First-principles data

Al2As3Ga2P [P-4m2, #115]
functional: PBEsol
lowest optical phonon at the zone centre (negative if imaginary): 70.44 cm⁻¹

Se10Ta3V [P-4, #81]
functional: PBEsol
energy of formation: -0.33 eV/atom

PbSb2O6 [P-31m], at 1.5 GPa
functional: r2SCAN
volume: 14.5 Å³/atom
experiment: PbSb2O6 (P-31m) at ambient pressure: volume = 14.49 Å³/atom (diffraction)

tetragonal SrHfO3 [I4/mcm]
functional: HSE06@PBE
calculated smallest direct gap: 5.887 eV
experiment: SrHfO3 (Pnma): band gap = 6.1 eV (film, spectroscopic ellipsometry)

AlCo2Ga [P4/mmm, #123], +1% biaxial strain in the (110) plane
functional: PBE
density of states within about 0.2 eV of the Fermi level: 0.544 states/eV per atom
mean Fermi velocity: 2.492 10⁵ m/s
energy relative to the unstrained cell: 2.468 meV/atom
mean in-plane stress, positive in tension: 3.382 GPa

Cd2MgTe4Zn [Cm, #8]
functional: PBE
lowest optical phonon at the zone centre (negative if imaginary): 27.86 cm⁻¹

Sc2SeTe2 [R3m, #160]
functional: LDA
mean electron mass: 0.46 m_e

TaWSSe3 [P3m1]
functional: PBE+D3(BJ)
lowest optical phonon at the zone centre (negative if imaginary): 22.98 cm⁻¹

TaMoN2Cl2 [P-6m2]
functional: PBE+D3(BJ)
remark: without LO-TO splitting
top optical phonon: 643 cm-1

AgCZr2 [P63/mmc, #194]
functional: PBEsol
volume: 16.8 Å³/atom

SrPbF4 [R-3m], +2% biaxial strain in the (0001) plane
functional: LAK
calculated smallest direct gap: 5.435 eV

Ta2Nb3C5 [C2/m]
functional: PBEsol
density of states within about 0.2 eV of the Fermi level: 0.326 states/eV per atom

MoRu6W [P-6m2, #187], +2% biaxial strain in the (0001) plane, other dimensions held
functional: PBE
density of states within about 0.2 eV of the Fermi level: 1.049 states/eV per atom

Cr3Mo [Cmmm, #65], +3% uniaxial strain along [010], other dimensions held
functional: PBE
density of states within about 0.2 eV of the Fermi level: 0.800 states/eV per atom
mean Fermi velocity: 4.566 10⁵ m/s

Al3Ga3Zr2 [I-4m2, #119]
functional: PET-OMAD-S (machine-learned potential)
volume: 16.7 Å³/atom

SrTiO3 (strontium titanium trioxide) [R3m, #160]
functional: PBEsol
energy relative to the P4mm structure: 0.06 meV/atom

tetragonal tungstia [P4/nmm, #129]
functional: PBEsol
lattice constant a: 5.338 Å
lattice constant c: 3.914 Å
density: 6.905 g/cm³
mean distance to the nearest neighbour: 1.837 Å
experiment: a = 5.25, c = 3.915 Å (tetragonal, above 700 °C); WO3 (P21/c): density = 7.16 g/cm³ (specific gravity)

HfO8Ti2Zr [C222, #21], +1.5% biaxial strain in the (001) plane
functional: PBEsol
volume: 12.8 Å³/atom

S4Se2W3, isolated sheet, -1.2% biaxial strain in its plane
functional: r2SCAN
remark: doubtful
ionization energy: 5.40 eV

monoclinic AlGaO3
functional: MACE-MPA-0+D3(BJ) (machine-learned potential)
lowest optical phonon at the zone centre (negative if imaginary): 123.0 cm⁻¹

Hf3S7SeZr [Cm, #8], +2.4% uniaxial strain along [010], other dimensions held
functional: PBE+D3(BJ)
hole mass (harmonic mean over directions): 0.660 m_e
energy relative to the unstrained cell: 5.150 meV/atom
uniaxial stress, positive in tension: 3.177 GPa

HgS2Zn [Cm, #8], -0.75% biaxial strain in the (010) plane
functional: PBEsol
energy relative to the unstrained cell: 0.912 meV/atom
mean in-plane stress, positive in tension: -0.758 GPa

GeS (germanium(II) sulfide), isolated sheet, on the lattice of GeSe
functional: HSE06
calculated band gap: 2.42 eV

half-Heusler TiPtGe [F-43m], +0.5% biaxial strain in the (111) plane
functional: HSE06
calculated band gap: 1.59 eV